* indium monosulfide (P-6m2, no. 187): r2SCAN+rVV10 volume 26.3 Å³/atom [measured: InS (Pnnm): volume = 23.29 Å³/atom (diffraction)]
* Ga6P5As (P-4m2), +0.5% uniaxial strain along [100]: GLLB-SC electron effective mass 0.32 m_e
* zinc aluminum selenide, 2D form: SCAN ionization potential 4.93 eV
* Fe5B2Si (I4/mcm, no. 140), -2.4% (001) biaxial strain, out-of-plane dimension fixed: DFT (PBE) density of states within about 0.4 eV of the Fermi level 0.856 states/eV per atom, spin polarisation near the Fermi level -39.64 %, largest spin moment on one atom 1.888 μB, mean in-plane stress, positive in tension -12.93 GPa
* barium monoferrite (Fe2BaS4), (001)-plane biaxial strain: +1.6%: r2SCAN meta-GGA lattice constant a 7.863 Å, lattice constant c 5.324 Å, density 3.806 g/cm³, mean distance to the nearest neighbour 2.381 Å, shortest distance from Ba to its first shell of neighbours 3.341 Å, longest distance from Ba to its first shell of neighbours 4.151 Å [measured: unstrained Fe2BaS4 (β, I4/m): a = 7.678, c = 5.292 Å]
* Ca2TiCrO6 (P4/mmm), at 12 GPa: PET-OMat-S (machine-learned potential) volume 10.7 Å³/atom
* Co3Li2SbO8 (R-3m, no. 166): PBE+U formation energy -1.76 eV/atom
* MgBe3O4 (I-42m, no. 121), (100)-plane biaxial strain: -1%: r2SCAN meta-GGA lattice constant c 7.721 Å, density 3.052 g/cm³, mean distance to the nearest neighbour 1.687 Å, shortest distance from O to its first shell of neighbours 1.648 Å, longest distance from O to its first shell of neighbours 1.686 Å, strain normal to the (100) plane 0.966 %
* Co2Ag3Cu11 (P3m1), -2.4% uniaxial strain along [0001]: DFT-LDA lattice constant a 2.598 Å, lattice constant c 32.37 Å, density 10.01 g/cm³, mean distance to the nearest neighbour 2.479 Å, shortest distance from Cu to its first shell of neighbours 2.428 Å, longest distance from Cu to its first shell of neighbours 2.657 Å
* HAlO2, 2D form: DFT (PBE) (remark: doubtful: the differences between the cells may be largely numerical noise or rounding) electron effective mass 0.67 m_e
* WSnO5 (Pmc21, no. 26): DFT (PBEsol) hole mass (harmonic mean over directions) 4.437 m_e
* AlGaC (F-43m, no. 216): PBE+D3 volume 13.9 Å³/atom
* ScTaO4 (P-4m2), on the lattice of VTaO4: AM05 theoretical smallest direct gap 2.958 eV
* marcasite-type ruthenium diantimonide, (100)-plane biaxial strain: -1.5%: DFT (PBE) lowest optical phonon at the zone centre (negative if imaginary) 81.30 cm⁻¹
* indium(III) arsenide: HSEsol theoretical smallest direct gap 0.317 eV [measured: band gap = 0.36 eV]
* MgFBr (P63/mmc), +2.4% uniaxial strain along [1-100]: r2SCAN meta-GGA volume 23.0 Å³/atom
* TiSi3O8 (R3m, no. 160), external pressure of 1.5 GPa: PET-OMat-S (machine-learned potential) volume 18.8 Å³/atom
* K2CoP2 (Cmcm): DFT (PBE) formation energy -0.38 eV/atom
* Ti3ZrSi3Ge (Pm, no. 6): PET-OMAD-S (machine-learned potential) shear modulus (Hill average) 88.00 GPa, Young's modulus (Hill average) 217.8 GPa, Poisson's ratio (Hill average) 0.237, longitudinal speed of sound in a polycrystal 6.979 km/s, transverse speed of sound in a polycrystal 4.097 km/s, elastic Debye temperature 542.2 K
* Mg4SeTe3 (P3m1, no. 156), (0001)-plane biaxial strain: +1%: DFT (PBE) lattice constant a 4.564 Å, lattice constant c 14.55 Å, density 3.535 g/cm³, mean distance to the nearest neighbour 2.737 Å, shortest distance from Se to its first shell of neighbours 2.589 Å, longest distance from Se to its first shell of neighbours 2.709 Å
* SnPTe3 (C2/m): rev-vdW-DF2 mean distance from the Te site to its first shell of neighbours 2.494 Å
* Mn2Bi2O3Se2 (I4/mmm, no. 139), under uniaxial strain of +3% in the [100] direction: HSE06 hybrid DFT (remark: not the ground state) largest spin moment on one atom 4.049 μB
* Co6PtNi (P-6m2): DFT-LDA density of states within about 0.2 eV of the Fermi level 0.733 states/eV per atom, spin polarisation near the Fermi level -52.44 %, largest spin moment on one atom 1.684 μB
* Co6NbGe3Si3 (P6mm, no. 183): MACE-MPA-0 (machine-learned potential) volume 12.4 Å³/atom